First-principles data

formula, space group, system, measured, theory, remark, result
KRbHgTe, No. 216, -, -, r2SCAN, -, formation energy per atom -0.91 eV per atom
Mo2CuNi, No. 25, -, -, OFR2, -, electronic DOS in a window of about ±0.2 eV centered on the Fermi energy 0.789 states/eV per atom; mean Fermi speed 3.065 10⁵ m/s
AgGeP, R3m, on the lattice of AgSiP, -, SOGGA, -, lowest optical-branch frequency at the BZ center (negative for an imaginary mode) 48.32 cm-1
V2Ru3In, P4/mmm, -, -, OFR2, -, electronic DOS in a window of about ±0.2 eV centered on the Fermi energy 1.019 states/eV per atom
sodium triniobate, No. 15, -, -, HSE06, without LO-TO splitting, highest optical phonon frequency at Γ 922 cm-1
ordered In0.2Ga0.8P0.6As0.4, No. 160, -, -, BLYP, -, calculated minimum direct band gap 0.604 eV
ordered In0.5Al0.5P, No. 115, "+3% biaxial strain in the (100) plane, other dimensions held", "In0.5Al0.5P (zincblende random alloy, F-43m): smallest direct gap = 2.6 eV (film, low-temperature optical absorption)", HSE06, -, calculated minimum direct band gap 1.867 eV
ordered GaP0.75As0.25, No. 156, +1% biaxial strain in the (11-20) plane, -, PBEsol, -, volume per atom 21.0 Å^3/atom
NiB4, No. 166, -1% biaxial strain in the (0001) plane, -, r2SCAN, -, a 2.874 Å; unit-cell parameter c 15.05 Å; ρ 4.717 g/cc; mean NN distance 1.755 Å; smallest first-neighbour distance of boron 1.673 Å; maximum first-shell bond length around boron 2.086 Å
Ag2HgSiSe3Te, Cm, -0.75% biaxial strain in the (001) plane, -, r2SCAN, -, maximum first-shell bond length around selenium 2.760 Å; ε⊥ (normal to the (001) plane) 1.011 %
CaTi2Ir3, P4/mmm, -, -, PBEsol, -, a 3.030 Å; unit-cell parameter c 10.57 Å; ρ 12.19 g/cc; mean NN distance 2.664 Å
Sc2TaC2, No. 15, -, -, r²SCAN+SOC, -, electronic DOS in a window of about ±0.2 eV centered on the Fermi energy 0.356 states/eV per atom
YB2C2, No. 127, -, -, MS-B86bl, -, formation energy per atom -0.50 eV per atom
LaHg3Al, No. 107, +0.5% biaxial strain in the (001) plane, -, HSE06, without LO-TO splitting, highest optical phonon frequency at Γ 297 cm-1
ordered Mg0.5Hg0.5C2N2S2, No. 82, -, -, r²SCAN0, -, calculated bandgap energy 4.68 eV
KBaSeCl, No. 123, -, -, PET-OMAD-S (machine-learned potential), -, incompressibility 30 GPa
MgHgZnS3, Pmm2, -, -, r2SCAN, -, lowest optical-branch frequency at the BZ center (negative for an imaginary mode) 23.06 cm-1; lattice thermal conductivity (κxx + κyy + κzz)/3 at 300 K 2.547 W m⁻¹ K⁻¹; orientation-averaged phonon thermal conductivity at 300 K for isotopically pure material 2.625 W m⁻¹ K⁻¹
wurtzite ZnSe, P63mc, +3% uniaxial strain along [1-100], "unstrained ZnSe (wurtzite, P63mc): a = 3.996 Å (298 K), density = 5.266 g/cm³", r2SCAN, -, a 4.078 Å; unit-cell parameter c 6.534 Å; ρ 5.202 g/cc; mean NN distance 2.460 Å; smallest first-neighbour distance of selenium 2.460 Å; maximum first-shell bond length around selenium 2.482 Å
LiInP, P-3m1, -, -, PBEsol, -, lowest optical-branch frequency at the BZ center (negative for an imaginary mode) 57.15 cm-1
CuPtF6, No. 148, -2% uniaxial strain along [0001], -, r2SCAN, without LO-TO splitting, highest optical phonon frequency at Γ 575 cm-1
LiYSe2, P3m1, -, -, HSE06, doubtful: it includes the strain energy of another functional's geometry, formation energy per atom -1.92 eV per atom
Ba2Ag2AsBi, P-6m2, -, -, HSE06, -, lowest optical-branch frequency at the BZ center (negative for an imaginary mode) 42.80 cm-1
FeCo4Ni, No. 156, -, -, PBEsol+SOC, -, electronic DOS in a window of about ±0.2 eV centered on the Fermi energy 1.081 states/eV per atom; largest on-site spin moment 2.383 μB; maximum absolute m_orb over all atomic sites 0.086 μB
TiGeSi2O8, No. 71, -1.6% biaxial strain in the (001) plane, -, r2SCAN, -, a 5.493 Å; b-axis lattice constant 6.021 Å; unit-cell parameter c 6.220 Å; ρ 4.918 g/cc; mean NN distance 1.786 Å; smallest first-neighbour distance of germanium 1.834 Å
NaLiIn2Te4, I-4, +3% shear strain between [001] and [100], -, PBEsol, -, calculated bandgap energy 1.34 eV
TiMoGeC3, No. 156, +0.8% biaxial strain in the (0001) plane, -, OFR2, -, electronic DOS in a window of about ±0.4 eV centered on the Fermi energy 0.188 states/eV per atom
Ga5BP6, Pmm2, -, -, PET-OMAD-S+D3(BJ) (machine-learned potential), -, formation energy per atom -0.31 eV per atom
HfMnAu4, No. 12, -, -, optPBE-vdW, -, formation energy per atom -0.35 eV per atom
Ca2InNi2, No. 71, -, -, HSE06, without LO-TO splitting, highest optical phonon frequency at Γ 200 cm-1
ordered Sn0.75Ge0.25O2, No. 115, "+2% biaxial strain in the (110) plane, other dimensions held", -, HSE06, -, calculated minimum direct band gap 2.970 eV
Y6AsPS4, No. 12, -, -, PBEsol, -, volume per atom 21.2 Å^3/atom
NaHgSb, No. 129, -, -, LDA, -, volume per atom 25.6 Å^3/atom